With r2SCAN, we obtain for the (11$\bar{2}$0) facet of SnGe (R$\bar{3}$m) (d$_{slab}$ = 4.4 Å, hydrogen termination) (remark: doubtful: it includes the strain energy of another functional's geometry) an E$_{surf}$ with the bulk solid and H$_{2}$ molecules as reference states of 0.282 J/m^2.
With SevenNet-0+D3(BJ) (machine-learned potential), we obtain for a neutral F vacancy in rock-salt CsF (Fm-3m) (32-atom cell, F-rich) a ΔE$_{f}$ of 3.77 eV.
Calculations on rhombohedral GaLaO3 (R-3c) with MACE-MPA-0 (machine-learned potential) yield an atomic volume of 12.1 Å³/atom. When it is measured, the volume is 11.91 Å³/atom (diffraction).
With LDA, we obtain for the (11-20) surface of delafossite AgAlO2 (R-3m) (5.8 Å film) an electron affinity of 4.16 eV.